DFT results

With PET-OMat-S (machine-learned potential), we obtain for a nanosheet of GeSe (in-plane strain: -1.5%, biaxial) (remark: doubtful: it relaxed to a cell whose proportions differ from the given one's by over 8%; without LO-TO splitting) a highest-frequency Γ mode without LO–TO splitting of 228 cm⁻¹. Calculations on cubic O3SrZr [Pm-3m, cubic] with rigid-ion Morse (force field) (remark: without LO-TO splitting) yield a highest-frequency Γ mode without LO–TO splitting of 872 cm⁻¹. Calculations on CGa2S [R3m, rhombohedral] with r2SCAN+D3(BJ) (remark: without LO-TO splitting) yield a highest-frequency Γ mode without LO–TO splitting of 664 cm⁻¹. Calculations on O4SiSn [C2, monoclinic] with DFT-PBE (remark: without LO-TO splitting) yield a highest-frequency Γ mode without LO–TO splitting of 1123 cm⁻¹. Calculations on AgCl2Cu [P-4m2, tetragonal] with PBE+D4 (remark: without LO-TO splitting) yield a highest-frequency Γ mode without LO–TO splitting of 235 cm⁻¹. With DFT-PBEsol, we obtain for hcp Ir (remark: without LO-TO splitting) a highest-frequency Γ mode without LO–TO splitting of 206 cm⁻¹. Calculations on 3C-CSi with PBE+D3(BJ) (remark: without LO-TO splitting) yield a highest-frequency Γ mode without LO–TO splitting of 795 cm⁻¹. Measurements on it find a highest zone-centre phonon of 797.5 cm⁻¹ (3C (zinc blende), 292 K, FTIR reflectance). Calculations on Ag2O4PbTi [I-4m2, tetragonal] with MACE-MPA-0 (machine-learned potential) (remark: without LO-TO splitting) yield a highest-frequency Γ mode without LO–TO splitting of 555 cm⁻¹. With GFN1-xTB (tight binding), we obtain for AlGaP2 [P-4m2, tetragonal] (remark: without LO-TO splitting) a highest-frequency Γ mode without LO–TO splitting of 370 cm⁻¹. Calculations on rock-salt VC [Fm-3m] (on the lattice of VN) with DFT-PBE (remark: without LO-TO splitting) yield a highest-frequency Γ mode without LO–TO splitting of 572 cm⁻¹. Calculations on Se2Zr [P42/nmc, tetragonal] with DFT-PBE (remark: without LO-TO splitting) yield a highest-frequency Γ mode without LO–TO splitting of 223 cm⁻¹. With PET-OMat-S (machine-learned potential), we obtain for ZrW2Mo [P2/m] (remark: without LO-TO splitting) a highest-frequency Γ mode without LO–TO splitting of 251 cm⁻¹.